DFT (PBEsol) predicts that Ga3AsSb2 (space group I-4m2) has a cell volume per atom of 26.7 Å^3/atom.
In the lab, CdO (Fm-3m) shows a volume of 12.94 Å³/atom (diffraction). r2SCAN meta-GGA predicts that wurtzite cadmium oxide has a cell volume per atom of 16.4 Å^3/atom.
DFT (PBE) predicts that AlY2N3 (space group P6_3mc) has a cell volume per atom of 15.9 Å^3/atom.
DFT (PBE) predicts that HfTiO4 (space group Pc) (+0.5% uniaxial strain along [100]) has a cell volume per atom of 11.0 Å^3/atom.
MACE-MPA-0 (machine-learned potential) gives CoPtPdMn (space group Pmmm) (-1.6% uniaxial strain along [010]) a cell volume per atom of 14.1 Å^3/atom.
SevenNet-0 (machine-learned potential) gives Cr2CO (space group P-6m2) a cell volume per atom of 10.4 Å^3/atom.
r2SCAN meta-GGA gives Hg2STe (space group P3m1) a cell volume per atom of 30.8 Å^3/atom.
DFT (PBE) gives Mg2GeSnO6 (space group Cc) (+0.5% biaxial strain in the (100) plane) a cell volume per atom of 13.3 Å^3/atom.
DFT-LDA predicts that Zn3Cd2Te5 (space group R3m) has a cell volume per atom of 29.7 Å^3/atom.
r2SCAN meta-GGA gives AlGa5As6 (space group Cm) (-0.5% biaxial strain in the (001) plane) a cell volume per atom of 22.6 Å^3/atom.
PET-OMAD-S (machine-learned potential) predicts that SnSrSi2 (space group P4/mmm) (at 0.5 GPa) has a cell volume per atom of 21.8 Å^3/atom.
Experimentally, InTe (Fm-3m) has a volume of 29.22 Å³/atom (diffraction). PET-OMAD-S (machine-learned potential) gives indium monotelluride (InTe) (space group I4/mcm) a cell volume per atom of 30.6 Å^3/atom.
In the lab, unstrained CsCl (Pm-3m) shows a volume of 35.04 Å³/atom (diffraction). AM05 predicts that alpha-cesium chloride (space group Pm-3m) (-1.5% biaxial strain in the (001) plane) has a cell volume per atom of 34.3 Å^3/atom.
PBE+U predicts that Cr2YCaO6 (space group Pmn2_1) has a cell volume per atom of 11.2 Å^3/atom.
rev-vdW-DF2 gives Ge4Se3Te (space group Pm) (-2.4% biaxial strain in the (001) plane) a cell volume per atom of 24.0 Å^3/atom.
PET-OMat-S (machine-learned potential) predicts that InScMn2O6 (space group P-3m1) has a cell volume per atom of 11.9 Å^3/atom.
DFT (PBE) predicts that BaHfO2F2 (space group R3m) (remark: doubtful) has a cell volume per atom of 14.9 Å^3/atom.
Measurements on ZrV2 (Fd-3m) find a volume of 17.23 Å³/atom (diffraction). WC predicts that C15 ZrV2 (space group Fd-3m) has a cell volume per atom of 16.0 Å^3/atom.
DFT (PBE) predicts that Li2Mn2PAs (space group P4mm) has a cell volume per atom of 15.6 Å^3/atom.
rigid-ion Morse (force field) predicts that ZnMgO2 (space group R-3m) (+0.5% uniaxial strain along [11-20]) has a cell volume per atom of 9.3 Å^3/atom.
Experimentally, NaMnPO4 (Pnma) has a volume of 11.46 Å³/atom (diffraction). CHGNet 0.3.0 (machine-learned potential) gives maricite-type sodium manganese phosphate (remark: not the ground state) a cell volume per atom of 12.4 Å^3/atom.
DFT (PBEsol) predicts that Ge2Bi2SeTe4 (space group Cm) (+2% biaxial strain in the (001) plane) has a cell volume per atom of 31.4 Å^3/atom.
Experiment gives YGa2 (P6/mmm) a volume of 21.05 Å³/atom (diffraction). SevenNet-0 (machine-learned potential) predicts that YGa2 (space group P6/mmm) has a cell volume per atom of 21.2 Å^3/atom.
MACE-MPA-0 (machine-learned potential) predicts that Zn2SeTe (space group P3m1) has a cell volume per atom of 26.7 Å^3/atom.
PET-OMat-S (machine-learned potential) gives BaLi2SnSe4 (space group P-42c) a cell volume per atom of 28.6 Å^3/atom.
In experiments on PtSn (P63/mmc), the volume is 19.78 Å³/atom (diffraction). r2SCAN meta-GGA predicts that NiAs-type PtSn (space group P63/mmc) has a cell volume per atom of 20.3 Å^3/atom.
SevenNet-0 (machine-learned potential) gives MgZnSn2O6 (space group R3) (+1.2% biaxial strain in the (0001) plane) a cell volume per atom of 12.0 Å^3/atom.
PET-OMat-S (machine-learned potential) gives Co2NBr (space group P3m1) a cell volume per atom of 14.2 Å^3/atom.
MACE-MPA-0 (machine-learned potential) predicts that HgZrN2 (space group R-3m) has a cell volume per atom of 13.7 Å^3/atom.
DFT (PBEsol) gives Al2GaSb2As (space group P3m1) a cell volume per atom of 27.1 Å^3/atom.
PW91 gives AuSbO2 (space group R-3m) a cell volume per atom of 18.0 Å^3/atom.
GFN1-xTB (tight binding) predicts that Mo2WTaSe8 (space group P-6m2) (-0.8% biaxial strain in the (0001) plane) has a cell volume per atom of 19.1 Å^3/atom.